In2Pt (space group I4/mcm), on the lattice of In2Cu; WC; calculated energy gap: 0.00 eV
In$_3$P$_2$Sb (space group I4/mmm), at 3 GPa; r2SCAN meta-GGA; density of states N(E) averaged over approximately E$_F$ ± 0.2 eV: 0.464 states/eV per atom
GaCo$_2$Fe (space group P4/mmm); r2SCAN meta-GGA; enthalpy of formation: -0.23 eV per atom [experiment: GaCo2Fe (Fm-3m): formation enthalpy = -103.2 kJ/mol, or -0.2674 eV/atom (powder, 298 K, high-temperature direct synthesis calorimetry)]
SrSn2 (space group C2/m); r2SCAN meta-GGA; enthalpy of formation: -0.59 eV per atom
InSc$_2$YC (space group P4/mmm); MACE-MPA-0 (machine-learned potential); B$_0$: 88 GPa
Ga4N3P (space group R3m); WC; enthalpy of formation: -0.34 eV per atom
TaNiF$_6$ (space group C2/m); rev-vdW-DF2; volume per atom: 14.1 Å³/atom
Na$_2$CsAs (space group R3m); r2SCAN meta-GGA; enthalpy of formation: -0.49 eV per atom
CuAu$_2$ (space group Fmmm), I4/mmm order; DFT (PBEsol); density of states N(E) averaged over approximately E$_F$ ± 0.4 eV: 0.281 states/eV per atom
RbNa5As2 (space group Immm); HSE06 hybrid DFT; lattice constant a: 4.989 angstrom; length of lattice vector b: 8.947 angstrom; cell parameter along the c axis: 11.48 angstrom; volumetric mass density: 2.270 g cm⁻³; avg. NN distance r$_{NN}$: 3.021 angstrom; smallest first-neighbour distance of rubidium: 3.808 angstrom
FeCo7 (space group Fm-3m), +2% biaxial strain in the (001) plane; LAK; density of states N(E) averaged over approximately E$_F$ ± 0.2 eV: 0.658 states/eV per atom; spin polarisation near the Fermi level: -56.71 %; maximum site-projected spin moment: 3.072 μB; ΔE vs. the undeformed cell: 3.041 meV per atom; avg. in-plane stress (+ = tension): 1.755 GPa
Zr$_2$Y$_2$Se$_3$S$_3$ (space group Pm); DFT (PBEsol); volume per atom: 24.5 Å³/atom
manganese monoxide (MnO) (space group R-3m), -1.2% biaxial strain in the (0001) plane; r2SCAN meta-GGA; max. Γ phonon freq. (computed cell): 490.7 cm⁻¹; maximum site-projected spin moment: 4.440 μB; ΔE vs. the undeformed cell: 2.445 meV per atom; avg. in-plane stress (+ = tension): -3.711 GPa [experiment: unstrained MnO (NaCl type, rhombohedrally distorted, R-3m): ordered moment = 4.7 μB (for Mn)]
fcc argon (space group Fm-3m); mTASK (remark: doubtful); harmonic mean of the directional hole effective masses: 3.563 m₀
BaEu4Y4 (space group I4/mmm); PET-OMat-S (machine-learned potential); enthalpy of formation: 0.13 eV per atom
chromium(III) oxychloride (CrOCl), two-dimensional crystal, -0.5% uniaxial strain in its plane, at right angles to a shortest lattice vector; HSE06 hybrid DFT; calculated energy gap: 3.39 eV
Sn$_2$PbSe$_3$ (space group Immm); r2SCAN+rVV10; volume per atom: 27.5 Å³/atom
B6As5Sb (space group Pm); DFT (PBEsol); enthalpy of formation: 0.07 eV per atom
FeSc$_2$BaO$_6$ (space group R-3); HSE03; calculated energy gap: 2.61 eV
PdK$_2$Te$_2$ (space group Cmc2$_1$); HSE06 hybrid DFT (remark: doubtful); optical reflectance for 589 nm light: 33.08 %; imaginary part of the refractive index at 589 nm: 0.334
Cu$_2$NaSbS$_4$ (space group I-42m), on the lattice of AgCu2SbS4; HSE06 hybrid DFT; calculated energy gap: 1.34 eV
SrSi2-type barium disilicide, at 4.5 GPa; PET-OMat-S (machine-learned potential); volume per atom: 24.0 Å³/atom [experiment: BaSi2 (P-3m1) at ambient pressure: volume = 25.20 Å³/atom (diffraction)]
Mn$_6$S$_4$SeTe (space group Cm), +1% uniaxial strain along [001]; r2SCAN meta-GGA (remark: not the ground state); volume per atom: 24.6 Å³/atom
TaMg$_2$O$_3$ (space group P-3m1); PET-OMat-S (machine-learned potential); lowest zone-center optical phonon frequency (negative if imaginary): 125.7 cm⁻¹
NiNb$_2$As (space group P2$_1$/m); PET-OMat-S (machine-learned potential); B$_0$: 182 GPa
Ti3Co3IrAl (space group C2221); r2SCAN meta-GGA; density of states N(E) averaged over approximately E$_F$ ± 0.4 eV: 0.425 states/eV per atom; spin polarisation near the Fermi level: 83.04 %; maximum site-projected spin moment: 1.382 μB
CuRuTaMg (space group F-43m); r2SCAN meta-GGA; volumetric mass density: 10.24 g cm⁻³; avg. NN distance r$_{NN}$: 2.691 angstrom; lattice constant a: 6.214 angstrom; avg. NN distance at the Cu site (8 neighbors): 2.691 angstrom
hafnium trisulfide (HfS$_3$) (space group P2$_1$/m), +1% uniaxial strain along [010], other dimensions held; SCAN0; calculated minimum direct band gap: 2.957 eV [experiment: HfS3 (monoclinic ZrSe3-type, P21/m): smallest direct gap = 2.3 eV (nanostructure, UV-vis-NIR absorption)]
YScH2ClI3 (space group P3m1); rVV10; enthalpy of formation: -1.46 eV per atom
MnTe2 (space group R-3m), -1.6% biaxial strain in the (0001) plane; DFT-LDA; density of states N(E) averaged over approximately E$_F$ ± 0.2 eV: 0.740 states/eV per atom; spin polarisation near the Fermi level: -18.98 %; maximum site-projected spin moment: 3.005 μB [experiment: unstrained MnTe2 (pyrite, Pa-3): ordered moment = 5 μB (for Mn)]
Zn$_3$CdSe$_3$Te (space group R3m); DFT (PBEsol); harmonic mean of the directional hole effective masses: 0.197 m₀
MoOBrCl$_3$ (space group P1); rev-vdW-DF2; volume per atom: 23.7 Å³/atom